Simulation summary

KTlPb2I6 in No. 12, 2/2 superlattice by r2SCAN meta-GGA (remark: doubtful) => harmonic average of the effective mass of holes over crystal directions 0.712 m0
W4S4Se3Te in Pm by DFT-LDA => harmonic average of the effective mass of holes over crystal directions 0.835 m0
H2CaCdO2Cl2 in P3m1, 1 + 1 superlattice by DFT (PBEsol) (remark: doubtful) => harmonic average of the effective mass of holes over crystal directions 1.722 m0
Ge2N2O in No. 36 by RPBE => harmonic average of the effective mass of holes over crystal directions 1.436 m0
scandium oxide in No. 164 by r2SCAN meta-GGA => harmonic average of the effective mass of holes over crystal directions 0.836 m0
Sc2In2AlGaN6 in Cm, 2 + 2 superlattice by DFT (PBE) (remark: doubtful) => harmonic average of the effective mass of holes over crystal directions 1.905 m0
tungsten disulfide in No. 194 by PBE+D3(BJ) => harmonic average of the effective mass of holes over crystal directions 0.634 m0; vs experiment: WS2 (single-layer 2H, P63/mmc): hole mass = 0.45 m_e (monolayer, doped, 85 K, ARPES)
GaAlAsP in No. 6, 3/3 superlattice by DFT (PBE) => harmonic average of the effective mass of holes over crystal directions 0.264 m0
ZnAlPS in No. 160 by DFT-LDA => harmonic average of the effective mass of holes over crystal directions 0.348 m0
In3AlP4 in No. 38 by r²SCAN+D4 => harmonic average of the effective mass of holes over crystal directions 0.216 m0
GaAlSe3 in No. 9 by DFT (PBE) => harmonic average of the effective mass of holes over crystal directions 1.182 m0
TiSnSe4 in I-4, 1 + 1 superlattice by LAK => harmonic average of the effective mass of holes over crystal directions 0.618 m0
matlockite-type BaFI in No. 129 by DFT (PBE) (remark: doubtful) => harmonic average of the effective mass of holes over crystal directions 0.885 m0
ferroelectric lithium tantalate in No. 161 by RPBE (remark: doubtful) => harmonic average of the effective mass of holes over crystal directions 1.891 m0
CdZnSe2 in P-4m2 by revPBE => harmonic average of the effective mass of holes over crystal directions 0.188 m0
SnGeSi2O8 in No. 6, 1/1 superlattice by DFT (PBE) => harmonic average of the effective mass of holes over crystal directions 1.419 m0
WMoS4 in No. 187 by GFN1-xTB (tight binding) (remark: doubtful: it relaxed to a cell whose proportions differ from the given one's by over 8%) => harmonic average of the effective mass of holes over crystal directions 0.726 m0
barium peroxide in No. 63 by PBE+D3 => harmonic average of the effective mass of holes over crystal directions 2.095 m0
Sc2InN3 in No. 71 by DFT (PBEsol) (remark: doubtful) => harmonic average of the effective mass of holes over crystal directions 0.574 m0
MgZnSnSiO6 in R3, 1 + 1 superlattice by DFT (PBEsol) (remark: doubtful) => harmonic average of the effective mass of holes over crystal directions 2.137 m0
SnGe3Te2Se2 in R3m, 2 + 2 superlattice by DFT (PBEsol) (remark: doubtful) => harmonic average of the effective mass of holes over crystal directions 0.142 m0
hafnium germanate in No. 65 by DFT (PBE) => harmonic average of the effective mass of holes over crystal directions 1.652 m0
Bi2ScAlO6 in No. 160, 1/1 superlattice by r2SCAN meta-GGA => harmonic average of the effective mass of holes over crystal directions 1.536 m0
cubic CsSnBr3 in Pm-3m by PBE+D3(BJ) => harmonic average of the effective mass of holes over crystal directions 0.042 m0
Mg2TeSe in No. 129, 2/2 superlattice by DFT (PBEsol) => harmonic average of the effective mass of holes over crystal directions 0.500 m0
Cd2Zn2S3Te in No. 25 by DFT (PBE) (remark: doubtful) => harmonic average of the effective mass of holes over crystal directions 0.517 m0
CsLaHf2O6 in No. 38 by r2SCAN meta-GGA => harmonic average of the effective mass of holes over crystal directions 1.386 m0
NaAsSe2 in Cm by MS2 => harmonic average of the effective mass of holes over crystal directions 0.161 m0
AlGaP2 in P-4m2, 4 + 4 superlattice by revPBE => harmonic average of the effective mass of holes over crystal directions 0.299 m0
MoWS3Se in No. 156, 1/1 superlattice by DFT-LDA => harmonic average of the effective mass of holes over crystal directions 0.737 m0
HfGeSi2O8 in Imm2, 1 + 1 superlattice by DFT (PBEsol) => harmonic average of the effective mass of holes over crystal directions 1.545 m0
B2AsSb in No. 160 by revPBE => harmonic average of the effective mass of holes over crystal directions 0.227 m0